First-principles data

monoclinic In3Ga2AlP6 in Cm by PET-OMAD-S (machine-learned potential) → G_H 34.89 GPa, Young's modulus (Voigt–Reuss–Hill average) 90.04 GPa
MgZn3O4 in Amm2, -3.6% biaxial strain in the (010) plane by GW (G0W0 from PBE) → calculated band gap 2.74 eV; vs lab value: Mg0.25Zn0.75O (alloy, wurtzite, P63mc): band gap = 3.8 eV (film, 300 K, optical absorption)
trigonal CsLi3S2 in P-3m1, (0001) in-plane biaxial strain of -1% by GW (G0W0 from LDA) → calculated band gap 4.43 eV
rhombohedral Mg2AsI in R3m by r2SCAN meta-GGA → ΔE_f -0.80 eV atom⁻¹
monoclinic Pt4Ni4GeSi7 in Pm, (001) in-plane biaxial strain of -3.6% by DFT (PBEsol) → V/N 13.1 A^3/atom
hexagonal tantalum nitride in P63/mmc, (0001) in-plane biaxial strain of -4.5% by PET-OMat-S (machine-learned potential) → V/N 10.2 A^3/atom; vs lab value: unstrained TaN (P63/mmc): volume = 9.89 Å³/atom (diffraction)
cubic FeRu in Pm-3m, (001) in-plane biaxial strain of +1% by CHGNet 0.3.0 (machine-learned potential) → V/N 12.8 A^3/atom
Au7In3Sn2Bi3 in P3m1, -1% biaxial strain in the (0001) plane by DFT (PBE) → length of lattice vector a 4.575 Å, unit-cell parameter c 20.90 Å, theoretical density 11.35 g/cm3, average nearest-neighbor distance ⟨d_NN⟩ 2.889 Å, distance from gold to the closest atom in its first coordination shell 2.780 Å, first-shell Au bond distance (max.) 3.418 Å
rhombohedral europium(II) carbonate in R3m by MACE-MPA-0 (machine-learned potential) (remark: without LO-TO splitting) → top zone-centre optical mode 1405 cm⁻¹
trigonal CdHgZnS3 in P3m1 by DFT (PBE) → harmonic mean of the directional hole effective masses 0.198 mₑ, G_H 19.49 GPa, Young's modulus (Voigt–Reuss–Hill average) 52.39 GPa, elastic stiffness constant C11 83.47 GPa, elastic stiffness constant C12 39.98 GPa
CoAl2 in I4/mmm by AM05 → density of electronic states g(E) within roughly 0.4 eV on either side of the Fermi level 0.554 states/eV per atom
AgAuCo2In8 in P422 by PET-OMat-S (machine-learned potential) (remark: without LO-TO splitting) → top zone-centre optical mode 178 cm⁻¹
rhombohedral ZrHfO4 in R-3m by MACE-MPA-0 (machine-learned potential) → elastic stiffness constant C44 166.9 GPa, Poisson's ratio from the Hill-averaged bulk and shear moduli 0.328, longitudinal wave speed c_L in a polycrystal 6.621 km s⁻¹, isotropic aggregate V_S 3.353 km s⁻¹, θ_D^el 500.8 K
orthorhombic Pb3Hf3N8 in Imm2 by PET-OMAD-S (machine-learned potential) (remark: without LO-TO splitting) → top zone-centre optical mode 735 cm⁻¹
BiSbSe3, sheet by PBE+D3(BJ) (remark: doubtful) → electron affinity 4.89 eV
trigonal In4Se3S in P3m1, (0001) in-plane biaxial strain of -0.75% by PET-MAD-S 1.6+D3(BJ) (machine-learned potential) → E_strained − E_unstrained 0.906 meV per atom, ⟨σ_∥⟩ (tension positive) -0.692 GPa